First-principles data

1. In3Te4I (Cm): HSE06 theoretical minimum direct band gap 1.21 eV
2. CeThRh2Sb2 (cerium thorium rhodium antimonide) (P-4m2), temperature: 300: Boltzmann equation in PBEsol mean phonon contribution to the thermal conductivity κph (300 K, PBEsol) 2.30 W/m-K
3. TlICl (P21/c): HSE06 theoretical minimum direct band gap 2.52 eV
4. Na2TeO4 (Cmmm): HSE06 theoretical minimum direct band gap 3.84 eV
5. (H3O)2SnCl6 (P321): r2SCAN+rVV10 atomic volume 16.1 Å³ per atom
6. Ba3SnO (barium tin oxide) (P6_3/m): HSE06 atomic volume 33.2 Å³ per atom [lab value: Ba3SnO (Pm-3m): volume 32.34 Å³/atom (diffraction)]
7. Th-In compound ThIn2 (P6/mmm): PBE enthalpy of formation -0.28 eV/atom
8. CaWO4 (P2/c): r2SCAN+rVV10 atomic volume 12.4 Å³ per atom [lab value: CaWO4 (I41/a): volume 13.02 Å³/atom (298 K, diffraction)]
9. GaSnO(BO3) (Pnma): HSE06 theoretical band-gap energy 3.93 eV
10. Ba6Hf5TiO18 (barium hafnium titanium oxide) (P-3m1): r2SCAN mass density 7.97 g/cc, cohesive energy 6.94 eV/atom
11. CoO2H (Pnnm), no spin: r2SCAN+U theoretical minimum direct band gap 2.49 eV
12. AgTi3S6 (R-3): r2SCAN+rVV10 current spin polarization (I_maj − I_min)/(I_maj + I_min) 0.0 %, root-mean-square band velocity at EF 3.17 10⁵ m/s, smallest principal plasma frequency 1.26 eV, ρ × λ 31.4 10⁻¹⁶ Ω m², resistivity times electron mean free path along the axis where the product is smallest 23.5 10⁻¹⁶ Ω m², resistivity–mean free path product along the least favorable axis 94.4 10⁻¹⁶ Ω m²
13. Li-Zr-Pt-Cd compound Li6Zr2Pt4Cd3 (I4/mmm): PBEsol atomic volume 16.4 Å³ per atom
14. SCl4 (P-1): HSE06 theoretical band-gap energy 2.32 eV
15. Hf3Mo3GeAs2 (P-62m): PBEsol mass density 11.66 g/cc, total density of states (TDOS) at EF 0.60 per eV per atom
16. CsRbNa2(O2)2 (P-3m1): r2SCAN optical dielectric constant 2.74, lowest zone-center optical phonon frequency 46 cm-1, highest zone-centre vibrational frequency including the LO shift 808 cm-1
17. NbOCl3 (Pna21): HSE06 theoretical minimum direct band gap 3.70 eV
18. TcCdB4 (technetium cadmium boride) (Pbam): r2SCAN enthalpy of formation 0.13 eV/atom
19. CaPbBr4 (calcium lead bromide) (Pnc2): rev-vdW-DF2 net magnetization 0.00 μ_B/atom
20. cubic perovskite BaNbO3 (Pm-3m): r2SCANh theoretical band-gap energy 0.00 eV
21. Mg4Cd2In2Te (magnesium cadmium indium telluride) (P-3m1): r2SCAN, from the optical spectrum free-carrier plasma energy 5.16 eV
22. K2CuCl3 (potassium copper chloride) (Pnma): r2SCAN+rVV10 atomic volume 24.9 Å³ per atom
23. Li-Mg-Ag compound LiMg2Ag (Fm-3m): PBEsol intrinsic resistivity at 300 K 4.8 μΩ cm
24. Li-Pb-Sn compound Li2PbSn2 (Cmmm), compare: mixture: RPBE against the same mixture energy above the competing-phase mixture (RPBE) 52 meV atom⁻¹